Simulation summary

crystal & space group & system & method & remark & result & experimental value \\
\hline
Ti3SiC & Pm-3m, No. 221 & at the lattice parameters of Ti3GaC & SG4 & without LO-TO splitting & ω_max(Γ) 699 cm-1 & - \\
AlB3SbAs3 & Pm, No. 6 & - & TASK & doubtful & average electron effective mass 0.27 m_e & - \\
rosiaite-type manganese antimonate & - & - & r2SCAN meta-GGA & - & highest spin moment of any atom 4.490 μB & MnSb2O6 (trigonal chiral P321): ordered moment = 4.6 μB (for Mn, 2.6 K, neutron powder diffraction) \\
K2Li2SeTe & P4mm, No. 99 & uniaxially strained by -2.4% along [110] & DFT-LDA & - & lowest zone-center optical phonon frequency (negative if imaginary) 80.77 cm-1; mean clamped-ion dielectric constant 4.485; direction-averaged n(0) 2.118 & - \\